Simulation summary

Task: estimate the LDA result for Se3Cl2 (space group P21/c) (-1.2% uniaxial strain along [100]).
Answer: volume 23.3 Å^3/atom

Q: What does PBE+D4 give for GaInSeTe (space group R3m)?
A: The volume is 29.5 Å^3/atom.

Q: What does PET-OMat-S (machine-learned potential) give for BaMnSb2 (space group I4/mmm) (under biaxial strain of +1% in the (001) plane)?
A: The volume is 30.9 Å^3/atom.
Experimentally, unstrained BaMnSb2 (I4/mmm) has a volume of 31.22 Å³/atom (diffraction).

Q: What does GFN1-xTB (tight binding) give for GeHfN8Si4 (space group F-43m)?
A: The volume is 9.9 Å^3/atom.